First-principles data

## HfSSe (space group P3m1), [11̄00]–[0001] shear strain: +6.75%
HSE06 hybrid DFT results
theoretical lowest direct bandgap: 2.348 eV

## TaNbRu2 (space group P4mm), at 4 GPa
DFT (PBEsol) results
average volume per atom: 15.3 Å^3/atom

## ZrTi2Mo2N5 (space group C2/m), -3% biaxial strain in the (001) plane
PET-OMat-S (machine-learned potential) results
average volume per atom: 10.0 Å^3/atom

## Zr₃CN₂ (space group C2/m), ordered C2/m structure with 44% unlike-atom pairs
PET-OMAD-S (machine-learned potential) results
G_H: 144.3 GPa
Hill-averaged Young's modulus: 358.5 GPa
Poisson's ratio from the Hill-averaged bulk and shear moduli: 0.242
longitudinal sound speed in the polycrystalline material: 7.691 km s⁻¹
v_t (polycrystal): 4.484 km s⁻¹
Θ_D (elastic): 645.0 K

## bcc Co
DFT (PBE) results
density: 8.855 g cm⁻³
mean nearest-neighbor separation: 2.430 Å
lattice parameter a: 2.806 Å
mean distance between the cobalt site and the 8 closest atoms: 2.430 Å
experiment: a = 2.827 Å (bcc); Co (hexagonal, P63/mmc): density = 8.86 g/cm³ (single crystal, 298 K)

## ZrTa₄W₃C₈ (space group R3m), (0001)-plane biaxial strain: -1.6%
DFT (PBEsol) results
remark: doubtful
strain energy E_s: 9.542 meV/atom

## Au₂PbHfO₄ (space group P3̄m1), keeping the Ag₂PbHfO₄ lattice
DFT (PBEsol) results
remark: doubtful
electronic DOS in a window of about ±0.2 eV centered on the Fermi energy: 0.186 states/eV per atom

## SnSi₅C₆ (space group Cm)
SevenNet-l3i5 (machine-learned potential) results
K_0: 200 GPa

## MgMn₂Te₃ (space group P3̄m1), keeping the CdMn₂Te₃ lattice
DFT (PBEsol) results
remark: doubtful: the gap is so narrow that the bands may be crossed or inverted
theoretical band gap: 0.11 eV

## simple cubic Bi (space group Pm-3m)
TPSS results
average volume per atom: 34.5 Å^3/atom
experiment: Bi (R-3m): volume = 35.39 Å³/atom (diffraction)

## InS, two-dimensional crystal
HSE06+D3(BJ)-ATM results
electron affinity: 4.14 eV

## Hg2SSe (space group Amm2), at 1 GPa
rVV10 results
average volume per atom: 24.3 Å^3/atom

## GaAlO3 (space group Cm)
vdW-DF-cx results
theoretical lowest direct bandgap: 3.135 eV
experiment: GaAlO3 (alloy, R-3c): band gap = 6.45 eV (film, XPS energy-loss onset)

## Ba3TaTi2O9 (space group P4/mmm), -3% uniaxial strain along [100]
DFT (PBE) results
magnetization M: 0.03 μB per atom

## Ru₆GeSn (space group R3̄m)
WC results
remark: doubtful: it includes the strain energy of another functional's geometry
ΔH_f: 0.20 eV/atom

## W2TeMoO12 (space group Pmmm)
DFT (PBEsol) results
average volume per atom: 13.7 Å^3/atom

## Al₃B₅N₈ (space group Pmm2)
rev-vdW-DF2 results
remark: doubtful
direction-averaged hole mass m_h (harmonic mean): 1.095 m_e

## FeZnCr₄O₈ (space group Cm)
PBE+U results
lattice parameter a: 10.36 Å
lattice parameter b: 6.050 Å
cell length c: 10.36 Å
cell angle beta (conventional cell): 108.5 °

## Au2BiScO4 (space group P-3m1), -1.5% biaxial strain in the (0001) plane
r2SCAN meta-GGA results
theoretical band gap: 1.58 eV

## AgBiCl4, sheet, +1% uniaxial strain along a shortest lattice vector
DFT (PBEsol) results
lattice parameter a: 4.010 Å
lattice parameter b: 7.004 Å
mean nearest-neighbor separation: 2.695 Å
height difference Δz between the highest and lowest atoms: 3.190 Å
minimum first-shell distance around Bi: 2.682 Å
maximum distance from Bi to its first-shell neighbors: 2.747 Å

## CuAlTe2 (space group R-3m)
SevenNet-l3i5 (machine-learned potential) results
K_0: 59 GPa

## Mg₃Cd₃SeTe₅ (space group P3m1)
PET-MAD-S 1.6 (machine-learned potential) results
average volume per atom: 33.4 Å^3/atom

## SiGe (space group I4̄m2), uniaxial [110] strain of +3%
GW (G₀W₀@PBE) results
theoretical lowest direct bandgap: 0.829 eV

## GaAlNP (space group Pmm2), (010)-plane biaxial strain: +0.5%
DFT (PBE) results
maximum distance from N to its first-shell neighbors: 2.093 Å

## YAl₅N₆ (space group P3̄m1)
PET-MAD-S 1.6 (machine-learned potential) results
average volume per atom: 9.3 Å^3/atom

## CoCuSi₄ (space group R3̄m)
r2SCAN meta-GGA results
electronic DOS in a window of about ±0.2 eV centered on the Fermi energy: 0.254 states/eV per atom

## Zr₄GeO₁₀ (space group R3̄m)
rigid-ion Morse (force field) results
remark: without LO-TO splitting
highest phonon wavenumber at q = 0 (without LO–TO splitting): 778 cm^-1

## BiNbSe₄ (space group P6̄m2)
optB88-vdW results
average volume per atom: 26.2 Å^3/atom

## BaVO3 (space group Pm-3m)
DFT-LDA results
remark: doubtful
largest atomic spin magnetic moment: 0.243 Bohr magnetons

## Gd₅Cu₂In₃ (space group Cmcm)
PBE+U results
average volume per atom: 26.3 Å^3/atom

## rutile GeO₂, (001)-plane biaxial strain: -2%
DFT (PBE) results
lowest zone-center optical phonon frequency (negative if imaginary): 147.6 cm^-1
average electronic part of the relative permittivity: 4.475
n_avg (long-wavelength limit, mean over directions): 2.115
experiment: unstrained GeO2 (P42/mnm): electronic permittivity = 4.1 (in the basal plane); unstrained GeO2 (tetragonal, rutile, P42/mnm): refractive index = 2.05

## CoNi₃Si₄ (space group Pm), (100)-plane biaxial strain: +2%
DFT (PBEsol) results
average volume per atom: 11.9 Å^3/atom